| Crystal | Symmetry | System | Method | Remark | Result | measured |
|---|---|---|---|---|---|---|
| GaY8Ge3Te4 | R-3m | - | HSE | - | density of states within about 0.4 eV of the Fermi energy 0.307 states/eV per atom | - |
| alpha-tungsten diphosphide | - | Ag dopant on a W site, 1 in every 12 substituted | GGA-PBEsol | - | density of states within about 0.4 eV of the Fermi energy 0.325 states/eV per atom | - |
| Bi4Te3 | C2/m | - | r²SCAN | - | V/N 36.0 A^3/atom | Bi4Te3 (R-3m): volume = 34.22 Å³/atom (diffraction) |
| LaRhAl11 | P-1 | neutral La-on-Al antisite (next to 12 Al, 1 La and 1 Rh), 26-atom cell, from the pure elements | HSE | doubtful: it includes the strain energy of another functional's geometry | defect formation enthalpy ΔHf 0.43 eV | - |
| USbBi | P4/nmm | Cd dopant on a Bi site, 1 in every 8 substituted | SOGGA11 | - | density of states within about 0.4 eV of the Fermi energy 2.157 states/eV per atom; net spin magnetization integrated over the cell 0.005 Bohr magnetons; maximum atom-resolved spin moment 1.964 Bohr magnetons | - |
| FeCoScGe2(100) slab | I-4m2 | 5.8 Å thick film | r²SCAN | doubtful: the cell isn't fully relaxed | density of states within about 0.2 eV of the Fermi energy 0.634 states/eV per atom; near-EF spin polarization 2.07 %; maximum atom-resolved spin moment 2.415 Bohr magnetons | - |
| Sc4GeS3 | - | (100) slab, ca. 8 Å thick, outermost scandium exchanged for indium | SG4 | - | density of states within about 0.2 eV of the Fermi energy 0.304 states/eV per atom | - |
| Cu2MgSiSe3Te(010) slab | Cm | 4.1 Å thick film | HISS | doubtful: it includes the strain energy of another functional's geometry | γ_surf 0.43 J/m2 | - |
| SnAl3IrY3Ge | P3 | neutral vacancy on the Y sublattice, supercell size: 27 atoms | r²SCAN | - | average outward movement of the atoms coordinating the defect site -0.038 Å; largest atomic shift in the host crystal 0.138 Å | - |
| KCrS2 | P-3m1 | (10-10) surface, 9.3 Å film | GGA-PBEsol | - | E_vac − E_VBM 3.80 eV | - |
| Al2Ru3Ti | P4/mmm | neutral Ti-on-Al antisite defect, 24-atom supercell, referenced to the pure elements | HSE | doubtful: it includes the strain energy of another functional's geometry | defect formation enthalpy ΔHf -0.73 eV | - |
| KNaZnSe2 | - | (001) film, about 8 Å thick (on the ordered crystal's own axes), with O for the outermost Se | rMS-RPBEl | - | computed energy gap 2.27 eV | - |